Calculated properties

Formula & Symmetry & System & Theory & Calculated band gap [eV] & measured \\
\hline
tetragonal O$_2$Ru & P4$_2$/mnm & uniaxial strain ε = +0.75% along [110] & DFT (LDA) & 0.00 & unstrained O2Ru (rutile, P42/mnm): band gap = 0 eV (metallic, no gap) \\
rock-salt SrTe & Fm$\bar{3}$m & biaxially strained by +1.2% in the (110) plane & PBE0@PBE & 3.06 & unstrained SrTe (Fm-3m): smallest direct gap = 3.6 eV (optical spectroscopy) \\
tetragonal Ge$_4$TiW & P4/mmm & - & DFT-r2SCAN & 0.00 & - \\
zinc-blende AlP & F-43m & +2% uniaxial strain along [001] & HSE06@PBE & 2.23 & unstrained AlP (F-43m): band gap = 2.45 eV (300 K) \\